AgBiO2 (space group Pmc21), +1% biaxial strain in the (001) plane
functional: GGA-PBE
volume: 17 Å³/atom

NaTaSO2 (space group P4/mmm, no. 123), -1% biaxial strain in the (110) plane
functional: MACE-MPA-0+D3(BJ) (machine-learned potential)
volume: 15 Å³/atom

PdAu2In3 (space group Cmmm, no. 65), -2% biaxial strain in the (100) plane
functional: GGA-PBEsol
volume: 21 Å³/atom

K2AgSbI6 (space group Fm-3m, no. 225), at 2 GPa
functional: MACE-MPA-0 (machine-learned potential)
volume: 40 Å³/atom

ZnBi2SnO6 (space group R3, no. 146), +0.5% uniaxial strain along [11-20]
functional: GGA-PBEsol
volume: 13 Å³/atom

CuAu-ordered In0.5Ga0.5Sb (space group P-4m2, no. 115)
functional: PET-MAD-S 1.6 (machine-learned potential)
volume: 32 Å³/atom

AlP (space group P63/mmc)
functional: GFN1-xTB (tight binding)
remark: doubtful: it relaxed to a cell whose proportions differ from the given one's by over 8%
volume: 29 Å³/atom

ordered Ge0.125Si0.875 (space group I-42m, no. 121)
functional: SevenNet-0 (machine-learned potential)
volume: 21 Å³/atom

WMoS6 (space group Amm2)
functional: rev-vdW-DF2
volume: 21 Å³/atom

Ga6InN7 (space group R-3m, no. 166), at 6 GPa
functional: SevenNet-l3i5 (machine-learned potential)
volume: 10 Å³/atom

Na2LiSc3S6 (space group P2/m), at 10 GPa
functional: PET-MAD-S 1.6 (machine-learned potential)
volume: 17 Å³/atom

rhombohedral BaTiO3, +3% biaxial strain in the (0001) plane
functional: WC
volume: 13 Å³/atom
lab value: unstrained BaTiO3 (R3m): volume 12.84 Å³/atom (diffraction)

ordered LiZnAs0.25P0.75 (space group P-43m, no. 215)
functional: SevenNet-0 (machine-learned potential)
volume: 16 Å³/atom

ordered Mg0.25Zn0.75O (space group Pmm2, no. 25), -0.75% biaxial strain in the (001) plane
functional: SCAN
volume: 12 Å³/atom

Ta3WS8 (space group Imm2)
functional: DFT-LDA
volume: 17 Å³/atom

Pt6GaPb (space group P4/mmm, no. 123)
functional: r²SCAN
volume: 16 Å³/atom

Co4NiSi10 (space group R-3m, no. 166)
functional: r²SCAN
volume: 13 Å³/atom

ordered Zr0.25Ti0.75O2 (space group C222, no. 21), +1% uniaxial strain along [010]
functional: PBEsol+U
volume: 12 Å³/atom

TiTaAl6 (space group P4/mmm, no. 123), +1% biaxial strain in the (001) plane
functional: GGA-PBE
volume: 16 Å³/atom

ordered In0.5Ga0.5Se (space group I222, no. 23), +3.6% biaxial strain in the (001) plane
functional: GGA-PBEsol
volume: 25 Å³/atom

hcp Sn (space group P63/mmc, no. 194), at 4.5 GPa
functional: WC
volume: 25 Å³/atom
lab value: Sn (I41/amd) at ambient pressure: volume 27.05 Å³/atom (diffraction)

BaNiSnTe4 (space group I-4, no. 82)
functional: GGA-PBE
volume: 32 Å³/atom

SmLaRh2Cu2 (space group Imm2, no. 44)
functional: GGA-PBEsol
volume: 17 Å³/atom

Ba2LaIrO6 (space group R-3)
functional: PET-OMat-S (machine-learned potential)
volume: 16 Å³/atom

ordered In0.25Ga0.75Se0.25S0.75 (space group P3m1, no. 156), -0.8% biaxial strain in the (0001) plane
functional: DFT-LDA
volume: 22 Å³/atom

CdTe, +1% biaxial strain in the (111) plane
functional: r²SCAN
volume: 36 Å³/atom
lab value: unstrained CdTe (F-43m): volume 34.01 Å³/atom (diffraction)

Sr2RuNbO6 (space group P4/mmm, no. 123), +0.8% biaxial strain in the (110) plane
functional: GGA-PBE
volume: 13 Å³/atom

hcp Al, -1% biaxial strain in the (0001) plane
functional: PET-OMat-S (machine-learned potential)
volume: 16 Å³/atom
lab value: unstrained Al (Fm-3m): volume 16.41 Å³/atom (diffraction)

K2Mn3GaO8 (space group C2/m, no. 12)
functional: PBE+U
volume: 13 Å³/atom

ordered Hf0.5Zr0.5NiSi2 (space group Pm, no. 6), -0.75% biaxial strain in the (001) plane
functional: GGA-PBEsol
volume: 14 Å³/atom

w-BN (space group P63mc, no. 186), -1.6% uniaxial strain along [11-20]
functional: GFN1-xTB (tight binding)
volume: 6 Å³/atom
lab value: unstrained BN (F-43m): volume 5.91 Å³/atom (diffraction)

CaV2O6 (space group C2/m, no. 12)
functional: PET-OMat-S (machine-learned potential)
volume: 16 Å³/atom